DFT results

compound & space group & case & expt. & method & remark & result \\
\hline
Mg$_{5}$BeSSe$_{5}$ & R3, no. 146 & - & - & DFT-HSE06 & without LO-TO splitting & highest zone-center phonon frequency 447 cm⁻¹ \\
InCu$_{2}$Sb & P2$_{1}$/m, no. 11 & - & - & DFT-r2SCAN & - & density of states within about 0.2 eV of the Fermi level 0.296 states/eV per atom \\
C$_{2}$H$_{6}$Cd & P2$_{1}$/c, no. 14 & - & - & DFT (LDA) & - & mean electron effective mass 0.76 electron masses \\
TiAg & P4/mmm & - & TiAg (P4/nmm): formation enthalpy = -3.199 kJ/mol (powder, direct synthesis calorimetry) & RPA@PBEsol & doubtful: it includes the strain energy of another functional's geometry & formation energy 0.10 eV per atom \\
Mo & - & (111) in-plane biaxial strain of -1.5% & - & PET-MAD-S 1.6 (machine-learned potential) & - & energy relative to the unstrained cell 7.336 meV/atom; mean in-plane stress, positive in tension -4.904 GPa \\
La$_{3}$CP & Cmcm, no. 63 & - & - & DFT-PBEsol & - & density of states within about 0.2 eV of the Fermi level 0.885 states/eV per atom; shear modulus (Hill average) 34.94 GPa; Young's modulus (Hill average) 89.17 GPa; Poisson's ratio (Hill average) 0.276; longitudinal speed of sound in a polycrystal 4.165 km/s; transverse speed of sound in a polycrystal 2.316 km/s \\
Ti2Nb3Co5 & P4/mmm & on the lattice of Ti2Nb3Ru5 & - & PET-OMat-S (machine-learned potential) & - & shear modulus (Hill average) 25.08 GPa; Young's modulus (Hill average) 69.97 GPa; elastic constant C11 161.8 GPa; elastic constant C12 80.49 GPa; elastic constant C13 144.8 GPa; elastic constant C33 183.0 GPa \\
Sn$_{3}$SiS$_{4}$Se$_{4}$ & P2/m, no. 10 & - & - & HSE06+D3 & - & shortest distance from S to its first shell of neighbours 2.303 Å; longest distance from S to its first shell of neighbours 2.567 Å \\
GaMnIr$_{2}$ & P4/mmm, no. 123 & UUD spin structure & - & DFT-r2SCAN & - & density of states within about 0.4 eV of the Fermi level 0.385 states/eV per atom; spin polarisation near the Fermi level 29.79 %; largest spin moment on one atom 3.801 μB; energy relative to the parallel start -11.43 meV per Mn atom \\
WMoRuCo5 & C2 & - & - & r²SCAN+rVV10 & - & density of states within about 0.4 eV of the Fermi level 0.832 states/eV per atom \\
Pt$_{5}$Au$_{3}$ & R$\bar{3}$m, no. 166 & same cell size and shape as Pt$_{5}$Pd$_{3}$ & - & BEEF-vdW & doubtful & density of states within about 0.2 eV of the Fermi level 0.844 states/eV per atom \\
RbTlZn$_{2}$As$_{2}$ & P$\bar{3}$m1, no. 164 & - & - & PET-OMat-S (machine-learned potential) & - & lowest optical phonon at the zone centre (negative if imaginary) 37.65 cm⁻¹ \\
Na2UF6 & Immm & - & - & LDA+U & - & theoretical band gap 3.40 eV \\
Ca$_{2}$SnO$_{4}$ & I4/mmm, no. 139 & pressure: 16 GPa & Ca2SnO4 (orthorhombic Pb2PtO4-type, Pbam): bulk modulus = 125 GPa (300 K, high-pressure synchrotron powder XRD) & WC & - & bulk modulus 196 GPa \\
Ti$_{3}$Rh$_{5}$Al$_{4}$ & Pmm2, no. 25 & same cell size and shape as Ti$_{3}$Co$_{5}$Al$_{4}$ & - & BEEF-vdW & - & theoretical band gap 0.00 eV \\
VW2Si6 & Immm & +1.6% uniaxial strain along [100] & - & DFT-r2SCAN & - & theoretical band gap 0.00 eV \\